Calculated properties

* ZrTa2 in Fd-3m, No. 227: SCAN E_form 0.04 eV/atom
* CuInS2 in Pmn2_1, No. 31: rev-vdW-DF2 E_form -0.53 eV/atom [experimental value: CuInS2 (I-42d): formation enthalpy = -222 kJ/mol (give or take 0.034, from 902 to 1,110 K, by Knudsen-cell mass spectrometry)]
* NaLaLiInCl6 in R3, No. 146: HSE06 E_form -1.95 eV/atom
* HfSn3S7Se in P3m1, No. 156: rVV10 E_form -0.76 eV/atom
* HfSc2Ru3 in P4/mmm, No. 123: MS2 (remark: doubtful: it includes the strain energy of another functional's geometry) E_form -0.65 eV/atom
* NbRe4 in I4/mmm, No. 139: PBEsol E_form 0.12 eV/atom
* MgHg2O3 in P3m1, No. 156: vdW-DF E_form -1.22 eV/atom
* KHF2 in R-3m, No. 166: RPA@r2SCAN E_form -2.36 eV/atom [experimental value: KHF2 (I4/mcm): formation enthalpy = -219.98 kcal/mol (298 K)]
* TaMoSSe3 in P3m1, No. 156: r2SCAN+D3(BJ) E_form -0.88 eV/atom
* InGa2Al3Se3S3 in P31m, No. 157: rVV10 E_form -0.75 eV/atom
* La2CuC in Immm, No. 71: mBEEF (remark: doubtful: it includes the strain energy of another functional's geometry) E_form -0.13 eV/atom
* Ba4In3Ga3Si2 in Imm2, No. 44: LDA (remark: doubtful: it includes the strain energy of another functional's geometry) E_form -0.43 eV/atom